Compound; Space group; System; Functional; Remark; Result; experiment
Y2H5Cl; R3m; -; r2SCAN+D4; -; calculated VBM–CBM gap 0.8 eV; -
Tl2Au2SnS4; Ibam; -; r2SCAN+rVV10; -; V/N 25 Å3/atom; -
Mo6Ir; R-3; -; DFT-r2SCAN; -; incompressibility 285 GPa; -
Pb2RuI6; P2_1/c; -; r2SCAN+rVV10; -; V/N 34 Å3/atom; -
B1 RbF; -; -; DFT-r2SCAN; -; formation energy -2.9 eV per atom; formation enthalpy = -557.7 kJ/mol (298 K)
CsAsO3; Pbcm; -; DFT-r2SCAN; -; formation energy -1.6 eV per atom; -
CoSbO4; P2_1/c; -; r2SCAN+U; -; "current spin polarization along the optimal direction 0.0 %; maximum altermagnetic spin splitting 0.00 eV; average altermagnetic spin splitting 0.000 eV"; -
Fe3V2O10; P-1; element: Fe; DFT-r2SCAN; -; "site-to-site spread in ⁵⁷Fe isomer shift (δ_max − δ_min) 0.34 mm/s; iron-57 quadrupolar splitting (QS) 1.05 mm/s"; -
Ca2Eu3Br4F6; I4mm; -; r2SCAN+rVV10; the magnetic order is undecided; "maximum local moment m_max 6.76 μB; spontaneous magnetization 0.85 T; energy of the lowest non-ferromagnetic order relative to the ferromagnetic state 0.0 meV per magnetic atom"; -
Li2BaTa2O7; I4/mmm; -; DFT-r2SCAN; -; formation energy -3.0 eV per atom; -
CuScSe2; P3m1; -; DFT-HSE06; -; calculated VBM–CBM gap 1.6 eV; -
MnH2F4; Fdd2; -; r2SCAN+U+rVV10; -; magnetic moment per atom 0.0 μB per atom; -
Sr4SiIBr3; C2/m; -; DFT-r2SCAN; -; V/N 38 Å3/atom; -
Cr8O21; P1; element: Li; r2SCAN+U; -; "average binding energy E_b of Li in the voids of the host lattice 4.17 eV per atom; V_avg for Li intercalation 4.17 V; volume increase of the Li-filled structure relative to the unfilled host 2.2 %; E_hull of the Li-filled phase (that phase excluded from the hull) 73 meV atom⁻¹; mean potential for lithium intercalation 4.17 V"; -
LuAu3Cl6; R-3; -; DFT-r2SCAN; -; "ρ_calc 6.17 g/cm3; cohesive energy of the solid 3.42 eV per atom"; -
LaCu2Ag3; P6/mmm; -; DFT-r2SCAN; -; V/N 19 Å3/atom; -
Sr2MgGe2O7; P-42_1m; -; DFT-r2SCAN; -; V/N 15 Å3/atom; -
Co7Al; Im-3m; transition: Curie; PBE linear response, Monte Carlo; -; T_C from linear-response J_ij 1280 K; -
Cs3Au3Sb2; I-43m; -; DFT-HSE06; -; calculated direct gap E_g^dir 0.88 eV; -
Ta2VO4; Pnnm; -; DFT-r2SCAN; -; V/N 11 Å3/atom; -
EuHCl; P4/nmm; -; DFT-r2SCAN; -; "modulus of elasticity in shear 28.6 GPa; elastic modulus 71 GPa"; -
Sr2YTaO6; C2/m; without spin polarization; DFT-r2SCAN; -; formation energy -3.5 eV per atom; -
Ca4LaMg4In; P4/m; -; DFT-PBE; -; "ρ_calc 2.77 g/cm3; E_compound − E_competing phases 24 meV atom⁻¹; cohesive energy of the solid 2.20 eV per atom; density of states at the Fermi energy 0.79 per eV per atom"; -
Pr2SiO4(CN2); P-1; -; DFT-HSE06; 4f levels left out; calculated direct gap E_g^dir 5.14 eV; -
Cs2TlGaF6; Fm-3m; -; DFT-r2SCAN; -; formation energy -2.8 eV per atom; -
ordered Cs0.75Rb0.25Br; Pm-3m; -; HSEsol; -; calculated VBM–CBM gap 5.4 eV; -
HfRhBi; F-43m; -; r2SCAN+rVV10; -; formation energy -0.7 eV per atom; -
YUB8; Cmmm; -; DFT-r2SCAN; -; formation energy -0.6 eV per atom; -
AlAsO4; P2/c; -; DFT-PBE; -; V/N 9 Å3/atom; AlAsO4 (P3121): volume = 13.68 Å³/atom (diffraction)
RbNiO2; C2/m; -; DFT-r2SCAN; -; "maximum local moment m_max 0.86 μB; spontaneous magnetization 0.00 T; energy of the lowest non-ferromagnetic order relative to the ferromagnetic state -4 meV per magnetic atom"; -
Mg5Fe6O11; C2; -; r2SCAN+U; -; magnetic moment per atom 0.0 μB per atom; -
Li15Sn2Si; P6/mmm; -; DFT-r2SCAN; -; V/N 17 Å3/atom; -